## rock-salt RbH (Fm-3m)
HSE06+D3 results
calculated direct gap Eg^dir: 3.88 eV
measured: band gap = 4.91 eV (powder, optical transmission)

## zinc-blende BeSe (F-43m)
r2SCAN+rVV10 results
calculated direct gap Eg^dir: 5.05 eV
measured: smallest direct gap = 5.5 eV (zincblende, direct gap at zone centre)

## orthorhombic NaGe3P3 (Pmc21)
B3LYP results
calculated direct gap Eg^dir: 2.55 eV

## BaFeF4 (Cmc21)
r2SCAN0 results
calculated direct gap Eg^dir: 5.03 eV

## Ag2MoI4O14 (C2/c), on the r2SCAN structure
B3LYP results
calculated direct gap Eg^dir: 3.65 eV

## cesium silver indium chloride double perovskite (Fm-3m), structure relaxed with r2SCAN+rVV10
HISS results
calculated direct gap Eg^dir: 3.03 eV

## spinel CdCr2Se4 (Fd-3m)
r2SCANh results
calculated direct gap Eg^dir: 1.72 eV
measured: optical gap = 1.3 eV (spinel, 298 K)

## yellow-phase CsSnI3 (Pnma)
HSE06+D3 results
calculated direct gap Eg^dir: 2.71 eV

## zinc-blende gallium phosphide (F-43m)
optB88-vdW results
calculated direct gap Eg^dir: 1.45 eV
measured: smallest direct gap = 2.78 eV (298 K, at zone centre)

## inverse spinel nickel ferrite (Imma)
PBE+U results
calculated direct gap Eg^dir: 1.81 eV

## ceria (CeO2) (Fm-3m)
DFT-PBE results
calculated direct gap Eg^dir: 1.97 eV
measured: smallest direct gap = 3.37 eV (fluorite, powder, diffuse reflectance)

## monoclinic lanthanum magnesium titanate (P21/c)
BEEF-vdW results
calculated direct gap Eg^dir: 3.18 eV